First-principles data

ZnPd2In (Fm-3m); WC; electronic DOS in a window of about ±0.2 eV centered on the Fermi energy: 0.369 states/eV per atom; mean Fermi velocity ⟨vF⟩: 9.632 10⁵ m/s; polycrystalline shear modulus in the Voigt-Reuss-Hill approximation: 27.07 GPa; Young's modulus (Voigt–Reuss–Hill average): 76.71 GPa; elastic stiffness coefficient c11: 161.0 GPa; elastic stiffness coefficient c12: 150.6 GPa
VCo2Si2 (I4/mmm); GGA-PBEsol; electronic DOS in a window of about ±0.2 eV centered on the Fermi energy: 0.705 states/eV per atom; polycrystalline shear modulus in the Voigt-Reuss-Hill approximation: 81.68 GPa; Young's modulus (Voigt–Reuss–Hill average): 216.3 GPa; elastic stiffness coefficient c11: 289.5 GPa; elastic stiffness coefficient c12: 156.0 GPa; elastic stiffness coefficient c13: 147.9 GPa
Ag2Sr2PSb (P-6m2), (10-10) plane strained biaxially by +4.5%, remaining dimensions unchanged; GGA-PBEsol; electronic DOS in a window of about ±0.2 eV centered on the Fermi energy: 0.049 states/eV per atom; ΔE vs. the undeformed cell: 33.71 meV/atom; mean in-plane stress σ∥ (positive = tensile): 4.304 GPa
CdMgTeSe (P4/mmm); PBEsol+D3(BJ); electronic DOS in a window of about ±0.2 eV centered on the Fermi energy: 0.152 states/eV per atom; mean Fermi velocity ⟨vF⟩: 4.310 10⁵ m/s
IrPbBaGe2 (I4mm); r²SCAN; electronic DOS in a window of about ±0.2 eV centered on the Fermi energy: 0.343 states/eV per atom
Ba2PtCuSb2 (P-6m2), +3% biaxial strain in the (0001) plane; HSE; electronic DOS in a window of about ±0.2 eV centered on the Fermi energy: 0.387 states/eV per atom
Ta2CrCu (P4/mmm); GGA-PBEsol; electronic DOS in a window of about ±0.2 eV centered on the Fermi energy: 0.908 states/eV per atom; mean Fermi velocity ⟨vF⟩: 2.901 10⁵ m/s; polycrystalline shear modulus in the Voigt-Reuss-Hill approximation: 45.40 GPa; Young's modulus (Voigt–Reuss–Hill average): 127.3 GPa; elastic stiffness coefficient c11: 304.6 GPa; elastic stiffness coefficient c12: 193.7 GPa
CaCrH6 (R-3); GGA-PBEsol; electronic DOS in a window of about ±0.2 eV centered on the Fermi energy: 0.132 states/eV per atom; spin polarization near the Fermi level: 4.99 %
Ga4Au3NiCa2 (P-4m2); r2SCAN+rVV10; electronic DOS in a window of about ±0.2 eV centered on the Fermi energy: 0.426 states/eV per atom
MnLiAs (P4/nmm); r²SCAN (remark: not the ground state; doubtful: it relaxed to a cell whose proportions differ from the given one's by over 8%); electronic DOS in a window of about ±0.2 eV centered on the Fermi energy: 0.242 states/eV per atom; spin polarization near the Fermi level: -37.91 %; highest spin moment of any atom: 4.462 μ_B; atomic orbital magnetic moment (most magnetic element): 0.006 μ_B; vs measured: MnLiAs (tetragonal, antiferromagnetic, P4/nmm): ordered moment = 3.72 μB (for Mn, 1.6 K, neutron powder diffraction)
MoTiVS6 (P3m1); HSE06+D3(BJ) (remark: doubtful: the average over energy may be far from the value at the Fermi level itself, and can even change the other way); electronic DOS in a window of about ±0.2 eV centered on the Fermi energy: 0.101 states/eV per atom
Sn2HfFeMn (I-4m2); r²SCAN; electronic DOS in a window of about ±0.2 eV centered on the Fermi energy: 0.406 states/eV per atom; spin polarization near the Fermi level: -15.97 %; polycrystalline shear modulus in the Voigt-Reuss-Hill approximation: 26.13 GPa; Young's modulus (Voigt–Reuss–Hill average): 72.21 GPa; elastic stiffness coefficient c11: 115.8 GPa; elastic stiffness coefficient c12: 108.4 GPa